Simulation summary

Ca₂PdPtAu₂Al₄ (space group Amm2) by PBEsol → isotropic aggregate VP 4.021 km s⁻¹, polycrystalline shear wave velocity 1.733 km s⁻¹, Debye temperature (elastic) 217.4 K
Y₅Ge₃C (space group P6₃/mcm) by LDA → average DOS within approximately ±0.4 eV of the Fermi level 0.567 states/eV per atom
NbTi2C3 (space group P-3m1), (10-10) surface, 10.7 Å film by r2SCAN+SOC → work function Φ 4.1 eV
Zr₂VS₄Te₂ (space group Cm), Hᵢ⁰ center, 27-site supercell, all Δμ = 0 relative to the elemental phases by r²SCAN (remark: doubtful: it includes the strain energy of another functional's geometry) → E_form -0.2 eV
Ga₆N₂P₃As (space group P3m1), V_Ga⁰ center (next to 3 N and 1 P), periodic cell with 48 atoms by LDA (remark: doubtful) → total spin magnetic moment of the cell 0.000 Bohr magnetons, largest on-site spin moment 0.000 Bohr magnetons
V3Cr5 (space group P4/mmm), (110) surface, 6.1 Å film by HSE06 → average DOS within approximately ±0.2 eV of the Fermi level 0.840 states/eV per atom
Fe₅Ag₃PtNi (space group Pmm2) by GAM (remark: doubtful: it includes the strain energy of another functional's geometry) → ΔH_mix relative to Fe₅Pt₄Ni (Pmmm) and Fe₅Ag₄Ni (Pmmm) -1.756 meV/atom
CuInTeS (space group P1) by PET-OMat-S+D3(BJ) (machine-learned potential) → Voigt–Reuss–Hill shear modulus 19.85 GPa, Young's modulus (Voigt–Reuss–Hill average) 53.41 GPa, Γ-point frequency of the computational cell's topmost phonon branch 316.3 cm^-1, polycrystalline Poisson's ratio ν (Hill average) 0.345, isotropic aggregate VP 3.868 km s⁻¹, polycrystalline shear wave velocity 1.879 km s⁻¹
calcium fluorotitanate (CaTiF₆) (space group C2/m) by r²SCAN → V/N 17 Å³ per atom; vs lab value: CaTiF6 (R-3m): volume 16.99 Å³/atom (diffraction)
beryllium diphosphide (BeP₂) (space group P2₁/c), Hᵢ⁰ center, periodic cell with 24 atoms by r²SCAN → displacement d_max of the most displaced host atom 0.488 angstrom
Cd2Hg3S3Se2 (space group Imm2), neutral Hg vacancy (site 3 of 3), 30-atom cell, from the pure elements by HSE06 (remark: doubtful: it includes the strain energy of another functional's geometry) → E_form 3.5 eV
Fe4Al3Si (space group P4/mmm), (110) surface, 9.9 Å film by MS0 → net magnetic moment μ 0.6 μ_B/atom
ordered Hf₀.₅Ti₀.₅Ir₂Zn (space group P4/mmm), Mn_Ti center, 1 out of 4 by r2SCAN+rVV10 → spin polarisation near the Fermi level 41.14 %, total spin magnetic moment of the cell 3.657 Bohr magnetons, largest on-site spin moment 3.690 Bohr magnetons
ordered Hf₀.₇₅Ti₀.₂₅Br₂.₅I₀.₅ (space group Cm) by HSE12s → calculated VBM–CBM gap 0.9 eV
V₅Se₄ (space group I4/m), La_V center (12-fold site), 1 out of 15 by LDA (remark: doubtful: it includes the strain energy of another functional's geometry) → ΔE_sub 3.3 eV
HfNb₁₁ (space group C2/m), Hf_Nb⁰ center (site 2 of 5), periodic cell with 36 atoms by HSE03 → average DOS within approximately ±0.4 eV of the Fermi level 1.219 states/eV per atom
Sn₅Se₅S (space group C2/m) by HSE06 (remark: doubtful: it includes the strain energy of another functional's geometry) → formation energy from the elements -0.3 eV atom⁻¹
RhPoBr (space group C2/m), sheet, 1 layer by r2SCAN+D3(BJ) → formation energy from the elements -0.4 eV atom⁻¹
MnPt₂O₆ (space group P-31m) by rev-vdW-DF2 → Voigt–Reuss–Hill shear modulus 48.62 GPa, Young's modulus (Voigt–Reuss–Hill average) 119.9 GPa, elastic modulus C11 337.4 GPa, elastic modulus C12 85.14 GPa, elastic modulus C13 25.25 GPa, elastic modulus C33 41.41 GPa
InGa2N2As (space group P3m1), neutral As-on-In antisite (site 1 of 2), 48-atom cell by rMS-RPBEl (remark: doubtful) → total spin magnetic moment of the cell 0.000 Bohr magnetons
InSiS₃ (space group P-31m), Sb_Si center, 1 out of 6 by rev-vdW-DF2 → ΔE_sub 2.2 eV
YZrN₂ (space group R-3m), Ti_Zr center, 1 out of 7 by WC → average DOS within approximately ±0.4 eV of the Fermi level 0.247 states/eV per atom
wolframite-type NiMoO4 (space group P2/c), Au substituting for Ni, 1 in 4 by HSE06 (remark: not the ground state) → calculated highest occupied to lowest unoccupied eigenvalue gap 0.789 eV, total spin magnetic moment of the cell 7 Bohr magnetons, largest on-site spin moment 1.742 Bohr magnetons
La₃AgO₆ (space group P2/m) by r²SCAN → calculated largest energy gap near the Fermi level 2.072 eV, calculated highest occupied to lowest unoccupied eigenvalue gap 1.417 eV
Ga₂Al₅GeSb₈ (space group C2), far configuration by r²SCAN → calculated highest occupied to lowest unoccupied eigenvalue gap 0.000 eV
Sr₂GeAsSb (space group P-1), (100) surface plane, d_slab = 13.5 Å by r²SCAN → surface energy 0.5 J/m²
2H-TaSe2 (space group P63/mmc), I substituting for Se, 1 in 16 by HSE06+D3(BJ) (remark: doubtful: the cells may differ in a second way, such as a distortion that only some of them made, so their differences needn't come from the stated change) → ΔE_sub -0.4 eV
Ba₃Tb₂O₅Cl₂ (space group I4/mmm) by PBEsol+SOC (remark: doubtful) → largest on-site spin moment 5.733 Bohr magnetons, magnitude of the largest atomic orbital magnetic moment 1.168 Bohr magnetons
Sr₂IrN₂ (space group I4/mmm), V_Ir⁰ center, periodic cell with 25 atoms by vdW-DF2 → average DOS within approximately ±0.4 eV of the Fermi level 0.478 states/eV per atom
ordered LiBa₀.₅Ca₀.₅P (space group P-3m1), (11-20) surface plane, d_slab = 4.4 Å by HSE06 → calculated VBM–CBM gap 1.3 eV
Ca₂PbI₆ (space group P-31m), Hᵢ⁰ center, periodic cell with 27 atoms by HSE06+D3(BJ) (remark: doubtful) → calculated largest energy gap near the Fermi level 1.968 eV
KHSe3 (space group P-1), (100) surface, 18.9 Å film by HISS → VBM depth below vacuum 5.6 eV